Simulation summary

Zn2Be4SeS5 [P1] by HSE06 with spin-orbit coupling where it matters, averaged at 300 K, over all directions → mean hole mass in HSE06 0.73 mₑ
MgTaCoZn(100) slab [F-43m], NSP calculation by r2SCAN → work function 3.58 eV
BaSrBi6 [P4/mmm], hydrogen in an interstitial position (H_i) by r2SCAN+rVV10 → change of the cell's net moment with one H atom added 0.00 μB
Li2CdSe2 [Pmn2_1] by r2SCAN+rVV10 → magnetic moment 0.00 μB/atom
KTh2(PO4)3 [C2/c] by r2SCAN → shear modulus 49 GPa, Young's modulus 124 GPa
LiAlW2N4 [Pnnm] by r2SCAN → volume 9.1 Å³/atom
Ta18N17 [P-6m2], dilute Cu solute by r2SCAN → heat of solution of Cu 1.85 eV, heat of solution of Cu at saturation 1.85 eV, change of volume by one atom of Cu -2.3 Å³, excess of the heat at saturation over that from the element 0.00 eV
Fe6CoAu2 [I4/mmm] by r2SCAN → magnetic moment 2.08 μB/atom
CaSiP2 [Fdd2] by r2SCAN → density 2.48 g/cm³, cohesive energy 4.19 eV/atom
Cs6ZrTeF8 [Fm-3m] by r2SCAN+rVV10 → shear modulus 13 GPa, Young's modulus 32 GPa
Bi2S3 [R-3m] by r2SCAN → shear modulus 15 GPa, Young's modulus 37 GPa [experiment: Bi2S3 (Pnma): Young's modulus 41.5 GPa]
α-TiO, NSP calculation by r2SCAN+U → formation energy -2.56 eV/atom [experiment: TiO (alpha, C2/m): formation enthalpy -542.66 kJ/mol, or -2.8121 eV/atom]
Cs2PtTe2S [P1] by r2SCAN+rVV10 → magnetic moment 0.00 μB/atom
MoO3 [P212121] by r2SCAN+U → bulk modulus 74 GPa
Zn2As2O7 [P2_1/c] by DD-r2SCANH with spin-orbit coupling → calculated band gap 5.77 eV
Sn2S3(0001) slab [R-3m] by r2SCAN+rVV10 → work function 5.22 eV [experiment: Sn2S3 (Pnma): work function 3.97 eV (single crystal, 300 K, XPS secondary electron cutoff)]